r2SCAN+U run on KNaCr2O4 (R-3m) finished: maximum magnetic moment on an individual atom = 2.46 μB, μ_0M = 0.00 T, E(lowest non-FM order) − E(FM) = -8 meV per magnetic atom
PBEsol run on triclinic dimagnesium diborate finished: ΔE_f = -2.68 eV per atom
r2SCAN+D3 run on PNH3Br3 (Cm) finished: volume per atom = 19.7 A^3/atom
HSE06 run on jimboite (manganese orthoborate) finished: volume per atom = 10.4 A^3/atom; vs experiment: volume = 10.35 Å³/atom (diffraction)
r2SCAN+D4 run on SbCl3F2 (P63/mmc) finished: calculated E_g (direct) = 3.30 eV
PBE run on Cs2Hg3Sn2 (I2_13) finished: net magnetic moment μ = 0.00 Bohr magnetons per atom
HSE06 run on Na2YBiS4 (C2) finished: calculated bandgap = 1.56 eV
HSE06 run on Ba2FeH6 (Fm-3m) finished: calculated bandgap = 3.33 eV
HSEsol run on thallium indium selenide (I-4m2) finished: calculated E_g (direct) = 1.82 eV, calculated density = 7.03 g/cc, decomposition energy (negative if stable) = 39 meV atom⁻¹; vs experiment: TlInSe2 (TlSe type, I4/mcm): smallest direct gap = 1.36 eV (single crystal, forbidden direct transition fit, optical absorption); TlInSe2 (tetragonal, I4/mcm): density = 7.18 g/cm³ (single crystal, 293 K)
r²SCAN run on ZrSe (P6_3/mmc), nonmagnetic calculation finished: volume per atom = 20.4 A^3/atom
PBE run on Ta3Nb2VSi2 (C2) finished: volume per atom = 16.6 A^3/atom
r²SCAN run on Li5BiS4 (R-3m) finished: calculated density = 3.34 g/cc, decomposition energy (negative if stable) = 18 meV atom⁻¹, crystal binding energy relative to isolated atoms = 3.43 eV per atom
r2SCAN+rVV10 run on Cs3Li2Hf2Cl13 (C2) finished: ΔE_f = -2.29 eV per atom
r2SCAN+rVV10 run on K35F37 (P-1) finished: bulk modulus B = 36 GPa
PBE run on CeGa2 (Fd-3m) finished: net magnetic moment μ = 0.32 Bohr magnetons per atom; vs experiment: CeGa2 (P6/mmm): saturation moment per atom = 0.4667 μB
r2SCAN+rVV10 run on LiPbBr3 (R3c) finished: volume per atom = 28.6 A^3/atom